Simulation summary

formula; space group; case; method; remark; result; experiment
In₁₇Sn₁₂; #217; (110) face; r²SCAN; on (110), nearest to In; r2SCAN energy of CO₂ fragments coadsorbed on neighboring sites 1.06 eV; -
CuPdS₂; #53; -; HSE06; -; calculated band gap 0.0 eV; -
K₃Ca₂SbO₆; #12; -; HSE06; -; calculated band gap 4.6 eV; -
melilite-type La₂Be₂GeO₇; -; -; r²SCAN; -; "mass per unit volume 5.45 g/cm3; formation energy ΔE_cp relative to the most competing phases -21 meV atom⁻¹; atomization energy per atom 6.37 eV/atom"; -
SrSc₂S₄; #62; -; r²SCAN; -; "mass per unit volume 3.34 g/cm3; formation energy ΔE_cp relative to the most competing phases -39 meV atom⁻¹; atomization energy per atom 5.41 eV/atom"; -
IrCu; #129; (001) face; RPBE; -; "RPBE ΔE_ads(*H) 0.04 eV; RPBE adsorption energy of CO -0.899 eV; difference in adsorption energy (H minus CO) calculated with the RPBE functional 0.94 eV"; -
Y₂Pt₃Al₅; #72; -; r²SCAN; -; "shear modulus 32 GPa; elastic modulus 88 GPa"; -
Y₃InO₆; #206; -; HSE06; -; calculated band gap 4.0 eV; Y1.5In0.5O3 (alloy, Ia-3): band gap = 4.7 eV (film, UV-vis transmission)
La₃PtSi₃; #44; -; r2SCAN+rVV10; -; "mass per unit volume 6.90 g/cm3; formation energy ΔE_cp relative to the most competing phases 77 meV atom⁻¹; atomization energy per atom 5.68 eV/atom; N(E_F) 0.55 per eV per atom"; -
LiCaSb; #62; -; r2SCAN+rVV10; -; ΔE_f -1.1 eV/atom; -
delta-NiIn; -; (111) face, spin-unpolarized; r²SCAN; -; E_surf 1.2 J/m²; -
SrAl₂O₄; #62; -; r²SCAN; -; bulk modulus B_0 184 GPa; -
Hg₂GeSe₄; #82; -; DD-RSH-CAM with spin-orbit coupling; -; calculated minimum direct energy gap less the fundamental gap with the dielectric-dependent range-separated hybrid DD-RSH-CAM 0.00 eV; -
CuGaTeS; #9; -; r²SCAN; -; calculated minimum direct band gap 0.92 eV; -
Sc3TlN; Pm-3m; (111) surface; r²SCAN; -; work function 4.2 eV; -
Tb₂NiAs₂; #194; -; r²SCAN; -; ΔE_f -1.4 eV/atom; -
ordered Ta₁.₅Nb₀.₅Se; #99; -; rev-vdW-DF2; -; calculated band gap 0.0 eV; -
LaRhO₃; #62; -; DD-r2SCANH with spin-orbit coupling; -; energy by which the lowest direct gap exceeds the band gap with the DD-r2SCANH functional 0.00 eV; -
HgZn7P8Se8S16; C2; -; r2SCAN+D4; -; bulk modulus B_0 31 GPa; -
CdZrTeO6; P312; -; r2SCAN+rVV10; -; "shear modulus 47 GPa; elastic modulus 126 GPa"; -
ZrBe₈Sn₇As₁₂P₄; #1; (111) face; r²SCAN; -; E_surf 1.0 J/m²; -
Sr7NiRh8Te8O48; P1; -; HSE06; -; V/N 14 Å³ per atom; -
HfVGe; #129; -; r2SCAN+rVV10; -; "shear modulus 87 GPa; elastic modulus 219 GPa"; -
pyrochlore Lu₂Sn₂O₇; -; -; r²SCAN; no self-trapped carrier was found; electron self-trapping energy 0.00 eV; -